Calculated properties

* Sn₄Ge₂Se₃Te₃ (P2/m, No. 10), external pressure of 2 GPa: rVV10 V/N 28.5 Å3/atom
* Ta₅As₄ (I4/m, No. 87): AM05 V/N 18.1 Å3/atom [experiment: volume = 18.29 Å³/atom (diffraction)]